{"formula": "Y₃Sc₂GaN₆", "sg": "C2/m", "xc": "OFR2", "computed band gap [eV]": 0.6}
{"formula": "TaPd", "sg": "P4/nmm", "case": "-3% biaxial strain in the (001) plane", "xc": "PET-OMat-S (machine-learned potential)", "lowest optical phonon at the zone centre (negative if imaginary) [cm⁻¹]": 118.9}
{"formula": "MgNiZn", "sg": "Imma", "xc": "DFT-HSE06", "density of states within about 0.2 eV of the Fermi level [states/eV per atom]": 0.304}
{"formula": "ThO2", "sg": "Fm-3m", "case": "at 12 GPa", "xc": "DFT-r2SCAN", "lowest optical phonon at the zone centre (negative if imaginary) [cm⁻¹]": 316.9, "mean lattice thermal conductivity at 300 K [W/(m K)]": 31.50, "mean lattice thermal conductivity at 300 K with a single isotope of each element [W/(m K)]": 31.53, "observed": "ThO2 (Fm-3m) at ambient pressure: thermal conductivity 14 W/(m K) (300 K)"}
{"formula": "Sr₂Ir₂AlSi", "sg": "P4mm", "case": "-4.5% biaxial strain in the (001) plane, other dimensions held", "xc": "DFT-r2SCAN", "lowest optical phonon at the zone centre (negative if imaginary) [cm⁻¹]": 109.8}
{"formula": "Hf₃TaPd₂Si₄", "sg": "Cm", "xc": "DFT-HSE06", "energy of formation [eV/atom]": -0.9}
{"formula": "TiAlSi", "sg": "P3₂12", "xc": "PET-OMat-S (machine-learned potential)", "volume [Å³/atom]": 15}
{"formula": "RhNi₄Al₅", "sg": "P4/mmm", "xc": "PET-OMat-S (machine-learned potential)", "elastic constant C44 [GPa]": 115.7, "Poisson's ratio (Hill average)": 0.295, "longitudinal speed of sound in a polycrystal [km/s]": 6.481, "transverse speed of sound in a polycrystal [km/s]": 3.492, "elastic Debye temperature [K]": 502.2}
{"formula": "GaAl₄N₅", "sg": "I4/m", "case": "at 16 GPa", "xc": "DFT-r2SCAN", "lowest optical phonon at the zone centre (negative if imaginary) [cm⁻¹]": 277.4, "lattice thermal conductivity across the c axis at 300 K [W/(m K)]": 49.98}
{"formula": "yttrium sesquiselenide (Y₂Se₃)", "sg": "C2/m", "xc": "ωB97X", "computed band gap [eV]": 6.4}
{"formula": "GaAl₂N₃", "sg": "C222", "xc": "DFT-PBEsol", "bulk modulus [GPa]": 198}
{"formula": "chalcostibite copper antimony disulfide", "sg": "Pnma", "case": "+1% uniaxial strain along [001], other dimensions held", "xc": "GW (G0W0 from r²SCAN)", "computed band gap [eV]": 1.1, "observed": "unstrained CuSbS2 (Pnma): band gap 1.5 eV"}
{"formula": "zirconium germanate (ZrGeO₄)", "sg": "I4₁/amd", "xc": "DFT-HSE06", "computed band gap [eV]": 6.3}
{"formula": "CuAu-ordered copper gallium disulfide", "sg": "P-4m2", "xc": "DFT-PBEsol", "remark": "without LO-TO splitting", "top optical phonon [cm-1]": 338, "observed": "CuGaS2 (chalcopyrite, I-42d): highest zone-centre phonon 372 cm⁻¹ (Raman spectroscopy)"}
{"formula": "Ca3SiF2", "sg": "Cmcm", "xc": "PBE0", "volume [Å³/atom]": 22}
{"formula": "Sc₂InS", "sg": "C2/m", "xc": "MACE-MPA-0 (machine-learned potential)", "volume [Å³/atom]": 21}